1. ordered InAs0.25Sb0.75 (space group P-4m2): PET-OMAD-S (machine-learned potential) V/N 32.9 Å3/atom
2. SnSc2Te (space group R3m): HSE06 V/N 26.1 Å3/atom
3. L12 Ir3Sc (space group Pm-3m): r²SCAN+rVV10 V/N 14.9 Å3/atom
4. ZnGePAs (space group R3m), at 2 GPa: optB86b-vdW V/N 21.1 Å3/atom
5. SiGe3S4Se4 (space group P1): rVV10 V/N 26.1 Å3/atom
6. NaK3Cs2H4F2 (space group C2): r2SCAN V/N 23.4 Å3/atom
7. Ca4Si2Se7S (space group Pm), -0.8% isotropic strain within the (100) plane: r2SCAN V/N 25.4 Å3/atom
8. CdRuSrH6 (space group R3m): HSE06 V/N 11.2 Å3/atom
9. InAgI4 (space group I-4): PBEsol+D3 V/N 36.8 Å3/atom
10. elemental tantalum (Ta) (space group Im-3m), -0.5% isotropic strain within the (111) plane: PBEsol V/N 17.6 Å3/atom [lab value: unstrained Ta (Im-3m): volume 18.01 Å³/atom (diffraction)]
11. CuLuO2 (space group P63/mmc), -1% isotropic strain within the (10-10) plane: optB88-vdW V/N 14.7 Å3/atom
12. Cs2KRbTe2 (space group P-4m2): PBEsol+D3(BJ) V/N 49.2 Å3/atom
13. Ru2WNbTa2 (space group Cmmm), +3% uniaxial strain parallel to [001]: PBEsol V/N 15.9 Å3/atom
14. Cd3MgSeTe3 (space group P3m1), +0.75% uniaxial strain parallel to [11-20]: PBEsol V/N 32.5 Å3/atom
15. wurtzite beryllium monoxide, +0.75% isotropic strain within the (11-20) plane: Tersoff (force field) V/N 7.5 Å3/atom [lab value: unstrained BeO (P63mc): volume 6.90 Å³/atom (diffraction)]
16. Cd2Pb2P3Sb (space group C2): r2SCAN V/N 29.2 Å3/atom